Computed values

Ga4P2SbAs [Cm], -2.4% biaxial strain in the (001) plane by PBEsol → longest P–X distance (X = first-shell neighbor) 2.399 Å, strain component in the direction normal to (001) 1.776 %
Zr5Bi3Sb [P63/mcm] by PBE → cell volume per atom 24 A^3/atom
tetragonal PbSnTi₂O₆ [No. 123] by MACE-MPA-0 (machine-learned potential) → minimum optical phonon frequency ω_min at the Γ point (imaginary modes negative) -182.6 1/cm
orthorhombic KIn₂Cl₃ [No. 71] by PBE → cell volume per atom 33 A^3/atom
monoclinic Ge₃Sn [No. 10] by r²SCAN → minimum optical phonon frequency ω_min at the Γ point (imaginary modes negative) 41.43 1/cm
InSe, 2D slab by GLLB-SC → effective mass of electrons 0.49 m_e
GaSc5N6 [Amm2], -1.5% biaxial strain in the (001) plane by PBEsol → calculated lowest direct bandgap 1.482 eV
ZrW3C2 [P63/mmc] by BLYP → calculated E_g 0.0 eV
FePTe₃, 2D slab by rSCAN → VBM depth below vacuum 5.1 eV
monoclinic V₂W₃C₂N₃ [No. 6] by LDA → cell volume per atom 9 A^3/atom
chalcopyrite-type ZnSnP₂ by PBEsol → a-axis lattice constant 5.623 Å, cell length c 11.28 Å, density 4.581 g cm⁻³, average distance from each atom to its closest neighbor 2.401 Å, shortest Sn nearest-neighbour distance 2.518 Å, longest Sn–X distance (X = first-shell neighbor) 2.518 Å [experiment: a = 5.65, c = 11.3 Å, density 4.527 g/cm³ (chalcopyrite, X-ray)]
tetragonal ZrO₂ [No. 137], uniaxially strained by +2.4% along [110] by LDA → cell volume per atom 11 A^3/atom [experiment: unstrained ZrO2 (P42/nmc): volume 11.13 Å³/atom (diffraction)]
tetragonal SrMn₂BiO₆ [No. 107], uniaxially strained by -1.2% along [100] by PBEsol → N(E) within ~0.2 eV of E_F 0.126 states/eV per atom, spin polarization near the Fermi level 88.60 %, largest local magnetic moment (spin contribution) 2.764 μB, ΔE vs. the undeformed cell 1.187 meV atom⁻¹, uniaxial tensile stress (negative in compression) -2.903 GPa
tetragonal TaWCr₂N₂ [No. 99] by PET-OMat-S (machine-learned potential) (remark: without LO-TO splitting) → highest Γ-point phonon frequency 577 1/cm
monoclinic W₃MoIr₂Cu₂ [No. 6], +3% (010) biaxial strain, out-of-plane dimension fixed by r²SCAN → average distance from each atom to its closest neighbor 2.700 Å, shortest Cu nearest-neighbour distance 2.703 Å, longest Cu–X distance (X = first-shell neighbor) 2.916 Å
hexagonal WVS₄ [No. 187], cell parameters taken from WMoS₄ by PBEsol → magnetic moment per atom 0.1 μB/atom
Cu4Mg4AsP3 [P-43m] by MACE-MPA-0 (machine-learned potential) (remark: without LO-TO splitting) → highest Γ-point phonon frequency 340 1/cm
CdZn3SSe3 [R3m] by PBEsol (remark: doubtful: it includes the strain energy of another functional's geometry) → formation energy -0.7 eV atom⁻¹
w-InN by PBE+D3(BJ) → cell volume per atom 16 A^3/atom [experiment: volume 15.39 Å³/atom (diffraction)]
huntite-type LaFe₃B₄O₁₂ by HSEsol (remark: not the ground state) → largest local magnetic moment (spin contribution) 4.275 μB
monoclinic Ge₄Si₅C₅ [No. 8] by PBEsol → N(E) within ~0.4 eV of E_F 0.109 states/eV per atom
cubic Rb₂PdF₆ [No. 225] by PBEsol → cell volume per atom 17 A^3/atom [experiment: volume 17.48 Å³/atom (diffraction)]
WZrS4, sheet by PET-OMat-S (machine-learned potential) → formation energy -1.0 eV atom⁻¹
orthorhombic NbCd [No. 51], -0.5% (001) biaxial strain by r²SCAN → a-axis lattice constant 4.830 Å, length of lattice vector b 2.870 Å, cell length c 5.467 Å, density 8.997 g cm⁻³, average distance from each atom to its closest neighbor 2.804 Å, shortest Cd nearest-neighbour distance 2.851 Å
monoclinic PtNi₃ [No. 12], uniaxially strained by +2% along [010] by MEAM (force field) → cell volume per atom 12 A^3/atom
rhombohedral CdZnSeTe [No. 160] by PBE → calculated lowest direct bandgap 0.606 eV
hexagonal K₆ZnS₄ [No. 186], uniaxially strained by -1.5% along [11-20] by LDA (remark: doubtful) → hole effective mass (harmonic mean over directions) 1.318 m_e
Nb2WCN2 [P3m1] by PBE → cell volume per atom 11 A^3/atom
RuIrCu6Al8 [Cmmm] by revPBE → N(E) within ~0.4 eV of E_F 0.298 states/eV per atom
wurtzite SiGe [P63mc] by PBEsol → aggregate compressional wave velocity V_P 6.181 km s⁻¹, S-wave velocity of the polycrystalline material 3.627 km s⁻¹, elastic Debye temperature θ_D 430.9 K
CdZnSn2O6 [R3] by PBE0@PBE → calculated lowest direct bandgap 3.421 eV
NbWMo2 [P2/m] by PET-OMat-S (machine-learned potential) → polycrystalline shear modulus in the Voigt-Reuss-Hill approximation 96.47 GPa, VRH Young's modulus 255.6 GPa, Poisson's ratio (Voigt–Reuss–Hill average) 0.325, aggregate compressional wave velocity V_P 5.606 km s⁻¹, S-wave velocity of the polycrystalline material 2.854 km s⁻¹, elastic Debye temperature θ_D 374.6 K